First-principles data

formula; symmetry; case; theory; remark; result; experiment
D019 Ti3Sn; -; Al on the Sn site, 1 in every 6 substituted; r2SCAN; -; "unit-cell parameter a 5.867 angstrom; length of lattice vector c 4.733 angstrom; average bond length at the dopant site (12 nearest neighbors) 2.874 angstrom; change in average atomic volume -1.087 %"; -
MgCu5; F-43m, no. 216; -; r2SCAN; -; unit-cell parameter a 6.782 angstrom; -
Sr2SbBr; I41/amd, no. 141; -; HSE06; -; "unit-cell parameter a 6.551 angstrom; length of lattice vector c 13.72 angstrom; ρ 4.253 g cm⁻³; mean nearest-neighbor separation 3.250 angstrom; mean Sb–neighbor distance (6 nearest neighbors) 3.267 angstrom"; -
Fe4TiSi3; P4/mmm, no. 123; Ge on the Si site (site 3 of 3), 1 in every 12 substituted; r2SCAN; -; "unit-cell parameter a 3.936 angstrom; length of lattice vector c 5.562 angstrom; average bond length at the dopant site (8 nearest neighbors) 2.402 angstrom; change in average atomic volume 0.792 %"; -
Mg2Zn6S7Se; P3m1, no. 156; -; r2SCAN; -; "unit-cell parameter a 3.881 angstrom; length of lattice vector c 25.42 angstrom"; -
Zr3TiN; C2/m, no. 12; -; r2SCAN; -; "unit-cell parameter a 7.494 angstrom; b-axis lattice constant 9.956 angstrom; length of lattice vector c 6.045 angstrom; ρ 6.082 g cm⁻³; mean nearest-neighbor separation 2.169 angstrom; β (conventional cell) 125.7 deg"; -
MgYSc2Cu4; R-3m, no. 166; -; PBEsol; -; "unit-cell parameter a 4.542 angstrom; length of lattice vector c 23.01 angstrom"; -
ZrSnS2Se2; Pmn21, no. 31; -; rVV10; -; "unit-cell parameter a 3.784 angstrom; b-axis lattice constant 6.758 angstrom; length of lattice vector c 11.91 angstrom; ρ 4.710 g cm⁻³; mean nearest-neighbor separation 2.648 angstrom; mean interlayer d-spacing 5.957 angstrom"; -
Ti2MnRh2CoAl2; P-4m2; -; r2SCAN; -; "unit-cell parameter a 4.198 angstrom; length of lattice vector c 5.952 angstrom"; -
Hf2ZrTiN4; P3m1, no. 156; -; r2SCAN; -; "unit-cell parameter a 3.107 angstrom; length of lattice vector c 10.74 angstrom"; -
TeSe2; -; Po on the Te site in a sheet, 1 in every 12 substituted; HSE06; doubtful: the cells may differ in a second way, such as a distortion that only some of them made, so their differences needn't come from the stated change; "unit-cell parameter a 4.050 angstrom; b-axis lattice constant 5.252 angstrom; vertical distance between the top and bottom atoms 1.992 angstrom; relative variation of the area per atom 5.474 %"; -
CaNi4B; P6/mmm, no. 191; -; r2SCAN; -; "unit-cell parameter a 4.994 angstrom; length of lattice vector c 6.777 angstrom"; a = 5.066, c = 6.844 Å (diffraction)
Ta4Pt5Ge5; P1, no. 1; Si on the Ge site (9-fold site), 1 in every 10 substituted; r2SCAN; -; "unit-cell parameter a 6.024 angstrom; b-axis lattice constant 7.337 angstrom; length of lattice vector c 7.338 angstrom; average bond length at the dopant site (9 nearest neighbors) 2.814 angstrom; change in average atomic volume -0.394 %"; -
2H-tungsten diselenide; P63/mmc, no. 194; -; r2SCAN+D3(BJ); -; "unit-cell parameter a 3.299 angstrom; length of lattice vector c 13.07 angstrom; ρ 9.210 g cm⁻³; mean nearest-neighbor separation 2.530 angstrom; mean Se–neighbor distance (3 nearest neighbors) 2.530 angstrom"; a = 3.282, c = 12.96 Å (2H hexagonal, quoted from earlier work), density = 9.2 g/cm³ (hexagonal, 298 K)
Ga3AlP2As2; Amm2, no. 38; In on the Al site, 1 in every 4 substituted; r2SCAN; -; "unit-cell parameter a 3.955 angstrom; b-axis lattice constant 7.900 angstrom; length of lattice vector c 11.18 angstrom; average bond length at the dopant site (4 nearest neighbors) 2.550 angstrom; change in average atomic volume 1.440 %"; -
WMoS3Se; P-6m2, no. 187; vanadium on the W site (site 2 of 2), 1 in every 6 substituted; r2SCAN+D3(BJ); -; "unit-cell parameter a 3.201 angstrom; length of lattice vector c 24.89 angstrom; average bond length at the dopant site (6 nearest neighbors) 2.362 angstrom; change in average atomic volume -0.678 %"; -
Ti2PtPdGa2; P-6m2, no. 187; Ge on the Ga site (next to 3 Pd, 2 Pt and 6 Ti), 1 in every 12 substituted; r2SCAN; -; "unit-cell parameter a 4.382 angstrom; length of lattice vector c 5.476 angstrom; average bond length at the dopant site (11 nearest neighbors) 2.756 angstrom; change in average atomic volume 0.311 %"; -
Ta3NbMoS10; Cm, no. 8; Cl on the S site (site 7 of 10), 1 in every 30 substituted; r2SCAN+D3(BJ); -; "unit-cell parameter a 5.701 angstrom; b-axis lattice constant 3.292 angstrom; length of lattice vector c 30.49 angstrom; average bond length at the dopant site (3 nearest neighbors) 2.540 angstrom; change in average atomic volume -0.061 %"; -
TiCoSn; P63/mmc, no. 194; -; r2SCAN; -; "unit-cell parameter a 4.405 angstrom; length of lattice vector c 5.488 angstrom; ρ 8.122 g cm⁻³; mean nearest-neighbor separation 2.610 angstrom; min. internuclear distance 2.543 angstrom"; -
MnAu12Ag3; P4/mmm, no. 123; Cu on the Ag site (site 1 of 2), 1 in every 6 substituted; PBEsol; -; "unit-cell parameter a 4.095 angstrom; length of lattice vector c 15.86 angstrom; average bond length at the dopant site (12 nearest neighbors) 2.832 angstrom; change in average atomic volume -0.856 %"; -
BaHf2O5; C2/m, no. 12; Ca on the Ba site (12-fold site), 1 in every 6 substituted; HSE06; -; "unit-cell parameter a 18.28 angstrom; b-axis lattice constant 4.080 angstrom; length of lattice vector c 9.785 angstrom; change in average atomic volume -0.933 %"; -
Cs2Rh2NiS4; -; (110)-oriented film, around 8 Å in thickness, indices relative to the ordered structure's axes; PBEsol; -; "unit-cell parameter a 5.889 angstrom; b-axis lattice constant 14.81 angstrom; mean nearest-neighbor separation 2.488 angstrom; vertical distance between the top and bottom atoms 6.287 angstrom"; -
Ca2VN3; Cmc21; C substituting for N (4-fold site), 1 in 18; HSE06; -; "unit-cell parameter a 10.95 angstrom; b-axis lattice constant 6.380 angstrom; length of lattice vector c 5.190 angstrom; average bond length at the dopant site (2 nearest neighbors) 1.895 angstrom; change in average atomic volume 0.864 %"; -
HfIrCoIn; F-43m, no. 216; -; PBEsol; -; unit-cell parameter a 6.333 angstrom; -
ferroferric oxide (Fe3O4); Fd-3m, no. 227; -; PBEsol; -; unit-cell parameter a 8.046 angstrom; a = 8.391 Å (spinel, synthetic)
Ir2Pt; P-3m1, no. 164; -; r2SCAN; -; "unit-cell parameter a 2.744 angstrom; length of lattice vector c 6.702 angstrom"; -
Rb2MgClBr3; Immm, no. 71; -; HSE06; -; "unit-cell parameter a 5.038 angstrom; b-axis lattice constant 5.349 angstrom; length of lattice vector c 17.20 angstrom; ρ 3.369 g cm⁻³; mean nearest-neighbor separation 2.864 angstrom; min. internuclear distance 2.519 angstrom"; -
Cd4Zn3S6Se; R3m; -; HSE06; -; "unit-cell parameter a 4.034 angstrom; length of lattice vector c 70.06 angstrom"; -
Ti2Nb3Ge3; P63/mcm, no. 193; Mo on the Ti site, 1 in every 8 substituted; r2SCAN; -; "unit-cell parameter a 7.613 angstrom; length of lattice vector c 5.182 angstrom; average bond length at the dopant site (8 nearest neighbors) 2.637 angstrom; change in average atomic volume -0.085 %"; -
Rb3LiAg2BiSb; Pm, no. 6; -; HSE06; doubtful: the differences between the cells may be largely numerical noise or rounding; unit-cell parameter a 7.035 angstrom; -
CdZnS2; Pmm2, no. 25; Se on the S site (next to 4 Cd), 1 in every 12 substituted; r2SCAN; -; "unit-cell parameter a 3.972 angstrom; b-axis lattice constant 12.16 angstrom; length of lattice vector c 5.598 angstrom; average bond length at the dopant site (4 nearest neighbors) 2.613 angstrom; change in average atomic volume 1.057 %"; -
HfZrSSe3; P2/m, no. 10; -; r2SCAN+D3(BJ); -; "unit-cell parameter a 6.471 angstrom; b-axis lattice constant 3.738 angstrom; length of lattice vector c 12.26 angstrom"; -